When Al2B3As5 (R3m) is calculated with PET-OMat-S (machine-learned potential), the Hill-averaged shear modulus GH is 56.95 GPa, the VRH Young's modulus is 141.3 GPa, the elastic modulus C11 is 163.8 GPa, the elastic modulus C12 is 41.00 GPa, the elastic modulus C13 is 49.20 GPa and the elastic modulus C33 is 221.8 GPa. We ran RPBE+D3 on trigonal tellurium and found that its Hill-averaged shear modulus GH is 16.51 GPa, its VRH Young's modulus is 39.77 GPa, its elastic modulus C11 is 33.76 GPa, its elastic modulus C12 is 6.73 GPa, its elastic modulus C13 is 19.22 GPa and its elastic modulus C33 is 63.95 GPa. When it is measured, the shear modulus is 15.5 GPa (trigonal, polycrystal, 293 K), the Young's modulus is 41.2 GPa (291 K), the C11 is 33 GPa, the C12 is 8.6 GPa (trigonal, single crystal, constant electric field), the C13 is 25.7 GPa (single crystal) and the C33 is 70.8 GPa (trigonal, single crystal, 298 K).